Simulation summary

Within r2SCAN, CuNiF$_6$ [R$\bar{3}$, rhombohedral] is found to have a volume of 10.8 Å³/atom. Within r²SCAN+rVV10, Y$_6$WO$_{12}$ [R$\bar{3}$, rhombohedral] is found to have a volume of 13.4 Å³/atom. In experiments on Y6WO12 (R-3), the volume is 13.48 Å³/atom (diffraction). Within r2SCAN, Sr$_2$In$_3$ [Fdd2, orthorhombic] is found to have a volume of 32.0 Å³/atom. Within r2SCAN, Gd$_2$PdAs$_2$ [P6$_3$/mmc, hexagonal] is found to have a volume of 22.6 Å³/atom. Cu$_8$Ga [I4/mmm, tetragonal] was studied in r2SCAN, where its volume equals 11.8 Å³/atom. defect chalcopyrite CdGa2Te4 [I-4] was studied in r²SCANh, where its volume equals 32.7 Å³/atom. In experiments on it, the volume is 31.32 Å³/atom (diffraction). InGeTe$_3$ [R$\bar{3}$, rhombohedral] was studied in r²SCAN+rVV10, where its volume equals 31.9 Å³/atom. Within r2SCAN, Mn$_4$FeGe$_3$ [P$\bar{3}$1m, trigonal] is found to have a volume of 13.9 Å³/atom. Within r²SCAN+D4, beta-krypton difluoride [P4$_2$/mnm, tetragonal] is found to have a volume of 19.8 Å³/atom. In$_2$SnTe [I$\bar{4}$2d, tetragonal] was studied in r2SCAN, where its volume equals 36.5 Å³/atom. Mg$_3$MoO$_6$ [R3, rhombohedral] was studied in r²SCANh, where its volume equals 10.4 Å³/atom. Within r2SCAN, ScCrOTe$_2$ [P$\bar{1}$, triclinic] is found to have a volume of 21.8 Å³/atom. Within HSE06, Ti$_3$SnO$_8$ [Immm, orthorhombic] is found to have a volume of 10.7 Å³/atom. Within r2SCAN, Li2PtO2 [Immm] is found to have a volume of 10.4 Å³/atom. Within r2SCAN, Y$_2$Mn$_5$Co$_{12}$ [R3m, rhombohedral] is found to have a volume of 13.5 Å³/atom. GdV$_6$Sn$_6$ [P6/mmm, hexagonal] was studied in r2SCAN, where its volume equals 19.2 Å³/atom. Within r²SCAN+rVV10, silver tungsten sulfide [I$\bar{4}$2m, tetragonal] is found to have a volume of 23.9 Å³/atom. Within r2SCAN, Co$_4$Pd$_3$ [I4/mmm, tetragonal] is found to have a volume of 12.7 Å³/atom. Within r²SCAN+rVV10, BaAu$_2$SiSe$_4$ [I222, orthorhombic] is found to have a volume of 27.0 Å³/atom. Within r²SCAN+rVV10, Ho4GaSe3 [Pm-3m] is found to have a volume of 23.3 Å³/atom. (CH$_9$N$_6$)(C$_2$H$_3$O$_2$N$_6$) [P$\bar{1}$, triclinic] was studied in HSE06+D3, where its volume equals 8.9 Å³/atom. As measured, it has a volume of 9.03 Å³/atom (173 K, diffraction). Within r²SCAN+U, CaNi2F6 [P-31m] is found to have a volume of 12.7 Å³/atom. Ca$_2$Ga$_2$SeS$_4$ [P$\bar{3}$m1, trigonal] was studied in HSE06+D3, where its volume equals 22.4 Å³/atom. CuGa3P2Se2 [Fmm2] was studied in r²SCAN+rVV10, where its volume equals 20.8 Å³/atom.